Simulation summary

Mg2Ti3 (#164) was studied in r²SCAN, where its largest site-resolved magnetic moment equals 0.61 μ_B, its magnetization equals 0.00 T, its modulus of the electron spin polarization P(EF) equals 0.00 % and its energy by which FM order is favored over the best competing order equals -11 meV per magnetic atom. Within HSE, PbFe2O4 (#82) is found to have a largest site-resolved magnetic moment of 3.74 μ_B, a magnetization of 0.00 T and an energy by which FM order is favored over the best competing order of -301 meV per magnetic atom. Within r²SCAN+U+rVV10, (H3O)Fe2O(AsF6)4F (#6) is found to have a largest site-resolved magnetic moment of 3.77 μ_B, a magnetization of 0.00 T and an energy by which FM order is favored over the best competing order of -172 meV per magnetic atom. Within r²SCAN+U, ferrous oxide (FeO) (#15) is found to have a largest site-resolved magnetic moment of 3.39 μ_B, a magnetization of 0.00 T and an energy by which FM order is favored over the best competing order of -52 meV per magnetic atom. As measured, FeO (Fm-3m) has an ordered moment of 4.03 μB (for Fe, for the composition Fe₀.₉₉O, at 8 K, by neutron diffraction, on a powder). K3Cu2Cl9 (#15) was studied in r²SCAN, where its largest site-resolved magnetic moment equals 0.79 μ_B, its magnetization equals 0.00 T and its energy by which FM order is favored over the best competing order equals -33 meV per magnetic atom. NiMnS2 (#58) was studied in r²SCAN+rVV10, where its largest site-resolved magnetic moment equals 4.07 μ_B, its magnetization equals 0.00 T and its energy by which FM order is favored over the best competing order equals -92 meV per magnetic atom. Within HSE, Fe2GeO5 (#55) is found to have a largest site-resolved magnetic moment of 4.03 μ_B, a magnetization of 0.00 T and an energy by which FM order is favored over the best competing order of -202 meV per magnetic atom. Within r²SCAN, CaMgCoSnS4 (#11) is found to have a largest site-resolved magnetic moment of 1.74 μ_B, a magnetization of 0.00 T and an energy by which FM order is favored over the best competing order of -19 meV per magnetic atom. Within GGA-PBEsol, Ni3Pd5Te (#12) (remark: the magnetic order is undecided) is found to have a largest site-resolved magnetic moment of 0.66 μ_B, a magnetization of 0.20 T, a modulus of the electron spin polarization P(EF) of 45 % and an energy by which FM order is favored over the best competing order of 0.0 meV per magnetic atom. Within r²SCAN, CaCoCrVSe6 (#1) (remark: the magnetic order is undecided) is found to have a largest site-resolved magnetic moment of 3.02 μ_B, a magnetization of 0.23 T, a modulus of the electron spin polarization P(EF) of 50 % and an energy by which FM order is favored over the best competing order of 0.0 meV per magnetic atom. MoGeBi (I4/mmm) was studied in r²SCAN+rVV10 (remark: the magnetic order is undecided), where its largest site-resolved magnetic moment equals 0.52 μ_B, its magnetization equals 0.00 T, its modulus of the electron spin polarization P(EF) equals 0.00 % and its energy by which FM order is favored over the best competing order equals -1 meV per magnetic atom. Within r²SCAN+rVV10, LaYNiS5 (#12) is found to have a largest site-resolved magnetic moment of 1.31 μ_B, a magnetization of 0.00 T and an energy by which FM order is favored over the best competing order of -69 meV per magnetic atom. Within r²SCAN+U+rVV10, InCrBr7 (#2) is found to have a largest site-resolved magnetic moment of 2.90 μ_B, a magnetization of 0.00 T and an energy by which FM order is favored over the best competing order of -1 meV per magnetic atom. Within r²SCAN, MnMoTeO6 (#18) is found to have a largest site-resolved magnetic moment of 4.15 μ_B, a magnetization of 0.00 T and an energy by which FM order is favored over the best competing order of -17 meV per magnetic atom. HfMn2H2 (#82) was studied in r²SCAN, where its largest site-resolved magnetic moment equals 2.77 μ_B, its magnetization equals 0.00 T, its modulus of the electron spin polarization P(EF) equals 0.00 % and its energy by which FM order is favored over the best competing order equals -99 meV per magnetic atom. CoIr2Te4 (#227) was studied in r²SCAN (remark: the magnetic order is undecided), where its largest site-resolved magnetic moment equals 2.02 μ_B and its magnetization equals 0.00 T. MnFe3F12 (#15) was studied in r²SCAN+U, where its largest site-resolved magnetic moment equals 4.07 μ_B, its magnetization equals 0.00 T and its energy by which FM order is favored over the best competing order equals -96 meV per magnetic atom. Within r²SCAN+rVV10, NiSe4 (#4) is found to have a largest site-resolved magnetic moment of 1.18 μ_B, a magnetization of 0.00 T and a modulus of the electron spin polarization P(EF) of 0.00 %. BaCo4N2 (#12) was studied in r²SCAN (remark: the magnetic order is undecided), where its largest site-resolved magnetic moment equals 2.01 μ_B, its magnetization equals 0.90 T, its modulus of the electron spin polarization P(EF) equals 42 % and its energy by which FM order is favored over the best competing order equals 0.0 meV per magnetic atom. Within r²SCAN+rVV10, NiCO3·5H2O (#1) (remark: the magnetic order is undecided) is found to have a largest site-resolved magnetic moment of 1.70 μ_B, a magnetization of 0.15 T and an energy by which FM order is favored over the best competing order of 0.0 meV per magnetic atom. Y9C (P21/m) was studied in r²SCAN (remark: the magnetic order is undecided), where its largest site-resolved magnetic moment equals 0.40 μ_B, its magnetization equals 0.11 T, its modulus of the electron spin polarization P(EF) equals 13 % and its energy by which FM order is favored over the best competing order equals 0.0 meV per magnetic atom. Within r²SCAN, Mn3GeB (#221) is found to have a largest site-resolved magnetic moment of 3.24 μ_B, a magnetization of 1.79 T, a modulus of the electron spin polarization P(EF) of 7 % and an energy by which FM order is favored over the best competing order of 92.6 meV per magnetic atom. La6VN (#2) was studied in r²SCAN (remark: the magnetic order is undecided), where its largest site-resolved magnetic moment equals 1.65 μ_B, its magnetization equals 0.09 T, its modulus of the electron spin polarization P(EF) equals 4 % and its energy by which FM order is favored over the best competing order equals 0.0 meV per magnetic atom. NaMn3O6 (Cmcm) was studied in r²SCAN+U+rVV10, where its largest site-resolved magnetic moment equals 3.35 μ_B, its magnetization equals 0.00 T and its energy by which FM order is favored over the best competing order equals -10 meV per magnetic atom.